K3BrO (Pm-3m)
functional: PBEsol
remark: without LO-TO splitting
highest Γ-point phonon frequency: 246 cm-1

InAl2N3 (I-4m2)
functional: PBEsol
remark: without LO-TO splitting
highest Γ-point phonon frequency: 716 cm-1

NbIr3 (Pm-3m)
functional: PBEsol
remark: without LO-TO splitting
highest Γ-point phonon frequency: 174 cm-1

calcium oxide (CaO), under uniaxial strain of +0.8% in the [111] direction
functional: PBEsol
remark: without LO-TO splitting
highest Γ-point phonon frequency: 274 cm-1
lab value: unstrained CaO (Fm-3m): highest zone-centre phonon = 311 cm⁻¹